Sn2V3NbC2 [P3m1, #156] by r²SCAN => Nb-4d N(EF) per eV per Nb atom 0.55, V-3d N(EF) per eV per V atom 1.00, Sn-5s N(EF) per eV per Sn atom 0.040, Sn-5p N(EF) per eV per Sn atom 0.19, C-2p N(EF) per eV per C atom 0.091
Fe3MnZr2 [P63/mmc, #194] by r²SCAN => intensity reflection coefficient at 450 nm 55 %, intensity reflection coefficient at 550 nm 59 %, intensity reflection coefficient at 633 nm 59 %, intensity reflection coefficient at 650 nm 59 %
TaUPbS6 [P-31c, #163] by r2SCAN+rVV10 => energy separation to the next valence band of the same spin 0.40 eV
IrCuGa3 [C2/m] by r²SCAN => nearest-neighbour bond length d(Ir–Ga) 2.47 Å, nearest-neighbour bond length d(Cu–Ga) 2.50 Å
Al4Ag4Mg3 [Immm, #71] by r²SCAN => maximum ρλ over the transport axes 16.9 ×10⁻¹⁶ Ω m²
Cs2LiNdB2O6 [Pbcm, #57] by r²SCAN => volume per atom 15.5 Å3/atom; vs lab value: volume = 15.47 Å³/atom (296 K, diffraction)
Y3Ru3Zn [Cmcm] by r²SCAN => unscreened Drude plasma energy 3.02 eV, smallest principal value of unscreened ħω_p 2.71 eV, energy of the lowest plasmon mode 12.16 eV, localized surface plasmon resonance quality factor −ε1/ε2 at 633 nm 0.08, solar absorptance at zero transmittance 42 %, T_vis of a 10 nm film 21 %
K3Cu3As2 [R-3m] by r2SCAN shifted to the HSE06 gap => refractive index extrapolated to infinite wavelength 2.64, high-frequency dielectric constant 6.97, RI at 589 nm 3.34, static electronic birefringence 0.183, birefringence at 589 nm 0.766, direct-transition absorption onset at α = 1 × 10⁴ cm⁻¹ 2.06 eV
Th5GeSb4 [I4/m, #87] by r2SCAN+rVV10 => mean Bader atomic volume of thorium 25.5 Å^3, mean Bader atomic volume of germanium 33.0 Å^3, mean Bader atomic volume of antimony 38.0 Å^3
SnGa3Pt4Y2 [P-4m2, #115] by r²SCAN => Im ε_inter at ħω = 0.5 eV 68, Im ε_inter at ħω = 0.75 eV 50, Im ε_inter at ħω = 1 eV 37, Im ε_inter at ħω = 1.25 eV 29, Im ε_inter at ħω = 1.5 eV 25, Im ε_inter at ħω = 2 eV 14
Fe3TaTi2 [P4/mmm, #123] by r²SCAN => nearest-neighbour bond length d(Ti–Fe) 2.58 Å, nearest-neighbour bond length d(Ta–Fe) 2.60 Å
Fe15Mn [Pm-3m, #221] by r²SCAN => intensity reflection coefficient at 450 nm 52 %, intensity reflection coefficient at 550 nm 55 %, intensity reflection coefficient at 633 nm 60 %, intensity reflection coefficient at 650 nm 61 %
V4Mn3NaO12 [C2/m, #12] by r2SCAN+U => solar absorptance at zero transmittance 73 %, T_vis of a 10 nm film 78 %, interband ε2 averaged over 800–2500 nm 9.7
PaGaSrO5 [C2/c, #15] by r2SCAN shifted to the HSE06 gap => refractive index at 589 nm in a direction 27° from the a axis 1.85, n (E ∥ b, λ = 589 nm) 1.87, refractive index at 589 nm at 50° to the c axis 1.87
AlGaZnTe2Se2 [C2, #5] by r2SCAN with spin–orbit coupling => spin-splitting energy ΔE (VB) 0.00 meV, valence-band spin-splitting coefficient α 0.19 eV Å, conduction-band spin splitting 0.00 meV, coefficient α of the linear-in-k spin splitting in the conduction band 0.20 eV Å
YAu4Bi [P6/mmm] by r²SCAN => perceptual lightness L* 88, CIELAB a* (+ red, − green) -2, color parameter b* 10, C*ab 10